First-principles data

Ga3NP2 [Imm2], biaxially strained by -0.8% in the (001) plane | MS-PBEl | E_strained − E_unstrained: 1.036 meV/atom | avg. in-plane stress (+ = tension): -1.349 GPa
eta-AuSn4 [Ccce], biaxially strained by +0.8% in the (001) plane | DFT-r2SCAN | average volume per atom: 25.7 Å³/atom [measured: unstrained AuSn4 (Aea2): volume = 24.84 Å³/atom (diffraction)]